Calculated properties

[r2SCAN+rVV10] CsCdBr3 (space group P63/mmc): formation energy from the elements = -1.5 eV atom⁻¹ [lab value: formation enthalpy = -743 kJ/mol (powder, 298.1 K, solution calorimetry)]
[r2SCAN+rVV10] Li2PdCl6 (space group C2/m): net magnetic moment μ = 0.0 μ_B/atom
[r2SCAN+rVV10] ScOI (space group C2/m), (100) surface: IE (semilocal DFT) = 5.94 eV, electron affinity (semilocal DFT) = 3.64 eV
[learned potential, on a structure that it relaxed and DFT didn't] ZrCoP(210) slab (space group Pnma): adsorption energy of atomic nitrogen with the structure optimized and evaluated by a machine-learning potential = -0.29 eV